In the lab, NaSi3BO8 (P-1) shows a volume of 11.33 Å³/atom (diffraction).
Q: What does B3LYP give for reedmergnerite (NaSi$_3$BO$_8$)?
A: The volume is 11.7 Å³ per atom.

Experimentally, GaV4Se8 (F-43m) has a volume of 20.02 Å³/atom (diffraction).
Task: estimate the vdW-DF-cx result for lacunar spinel GaV$_4$Se$_8$ (F-43m).
Answer: volume 19.8 Å³ per atom

Experiment gives Ba3GeS5 (Pnma) a volume of 27.49 Å³/atom (296 K, diffraction).
Task: estimate the DFT-HSE06 result for orthorhombic Ba$_3$GeS$_5$ (Pnma).
Answer: volume 28.0 Å³ per atom

Experimentally, BiCuOSe (P4/nmm) has a = 3.919, c = 8.907 Å (tetragonal ZrCuSiAs type, 300 K, powder XRD).
Task: estimate the revPBE result for tetragonal BiCuOSe (bismuth copper oxyselenide) (P4/nmm).
Answer: lattice constant a 3.979 Å and lattice constant c 9.205 Å

Q: What does B3LYP give for tetragonal CsInCl$_3$ (I4/m)?
A: The lattice constant a is 7.932 Å and the lattice constant c is 11.477 Å.

Measurements on Bi2Hg3S2Cl8 (C2/m) find a = 12.938, b = 7.383, c = 9.261 Å (on the paper's own axes).
Task: estimate the PBE0 result for Bi2Hg3S2Cl8 (C2/m).
Answer: lattice constant a 13.121 Å, lattice constant b 7.548 Å, lattice constant c 9.466 Å and cell angle β 116.69 degrees

Experiment gives Sr2SnSe5 (P21212) a = 12.057, b = 16.583, c = 8.639 Å (293 K, diffraction, on the paper's own axes).
Task: estimate the r2SCANh result for orthorhombic Sr$_2$SnSe$_5$ (P2$_1$2$_1$2).
Answer: lattice constant a 12.138 Å, lattice constant b 16.719 Å and lattice constant c 8.716 Å

In experiments on Ni2B (I4/mcm), a = 4.989, c = 4.246 Å (CuAl2 type, X-ray powder diffraction).
Q: What does revPBE+D3 give for Ni2B (I4/mcm)?
A: The lattice constant a is 4.912 Å and the lattice constant c is 4.184 Å.